According to r²SCAN, the (112) surface of MnFe in Imma has a surface energy of 2.00 J/m2. According to r²SCAN+U, Fr2BiCu3F11 in Pm (remark: the magnetic order is undecided) has a largest atomic moment of 0.81 μB, a magnetisation of 0.00 T and a lead of parallel spins over the best other order of -14 meV per magnetic atom. According to r²SCAN, NaTiHg in P21/m has an energy of formation of -0.13 eV/atom. At the r²SCAN level, YFe in Cmcm shows a shear modulus of 33 GPa and a Young's modulus of 83 GPa. At the G0W0 from r²SCAN (with r²SCAN's spin-orbit coupling added) level, bismuth diselenide (BiSe2) in C2/m shows a calculated least direct gap by G0W0 with spin-orbit coupling of 1.15 eV and a calculated excess of the least direct gap over the band gap by G0W0 with spin-orbit coupling of 0.04 eV. According to HSE06, SnGeSeS in P21/m has a calculated least direct gap of 1.50 eV. At the r²SCAN level, the (0001) surface of TiNiGe in R3m (ISPIN = 1) shows a surface energy of 1.92 J/m2. According to r²SCAN+rVV10, ordered CdTe0.5Se0.5 in R3m has a net moment of 0.00 μB/atom. At the r²SCAN level, Ag2IrWO6 in Cmmm shows an energy of formation of -1.14 eV/atom. At the r²SCAN level, Mo2Mn2C in Fd-3m shows a density of 8.29 g/cm³, a cohesive energy of 5.03 eV/atom and a states at Fermi level of 0.497 per eV per atom. According to r²SCAN+U, Ni3ZrO5 in P3 has a density of 6.10 g/cm³ and an energy above competing phases of 78 meV/atom. At the r²SCAN+U level, LaAgRuO4 in Pmc21 shows a calculated band gap of 1.64 eV. According to r²SCAN+rVV10, NiHfS3 in P3m1 has a largest atomic moment of 1.24 μB, a magnetisation of 0.00 T and a size of the spin polarisation at Fermi level of 57 %. At the r²SCAN level, AlCr2Te4 in P-3m1 shows a volume of 27.7 Å³/atom. At the r²SCAN+rVV10, harmonic level, sulphur (S) in P4/n shows a lowest optical phonon at Γ (negative if imaginary) by r2SCAN of 17 cm⁻¹, a highest phonon at Γ without the LO shift by r2SCAN of 485 cm⁻¹, a lowest phonon among the waves that double the cell (negative if imaginary) by r2SCAN of 24 cm⁻¹, a most imaginary phonon (negative, or 0 if there is none) by r2SCAN of 0 cm⁻¹, a top of the phonon spectrum by r2SCAN of 485 cm⁻¹ and a mean phonon frequency by r2SCAN of 238 cm⁻¹. In experiments on S (orthorhombic (rhombic), Fddd), the highest zone-centre phonon is 477 cm⁻¹ (100 K, Raman-active Ag internal mode, Raman scattering). According to r²SCAN, Pd5Te in C2/m has a density of 11.25 g/cm³, an energy above competing phases of -16 meV/atom, a cohesive energy of 4.00 eV/atom and a states at Fermi level of 0.52 per eV per atom. According to r²SCAN+rVV10, Zn3O2S in P1 has a volume of 14.1 Å³/atom. At the r²SCAN level, CaNb6Ga in P4/nmm shows an energy of formation of -0.10 eV/atom. At the r²SCAN level, the (110) surface of Heusler Pd2TiIn shows a work function of 4.34 eV. According to r²SCAN, the (001) surface of HBO2 in P212121 has an ionization energy of 7.97 eV. At the r²SCAN level, the (103) surface of Si5C2O14 in P-4n2 shows a surface energy of 0.97 J/m2. According to r²SCAN, rhombohedral lead zirconium oxide in R3c has a bulk modulus of 82 GPa. Measurements on PbZrO3 (orthorhombic perovskite, Pbam) find a bulk modulus of 154 GPa. At the r²SCAN level, magnesium ferrite (MgFe2O4) in R-3m shows a volume of 11.2 Å³/atom. As measured, MgFe2O4 (P4122) has a volume of 9.98 Å³/atom (diffraction). According to r²SCAN+rVV10, Zn3HfS5 in P-6m2 has an energy of formation of -0.97 eV/atom.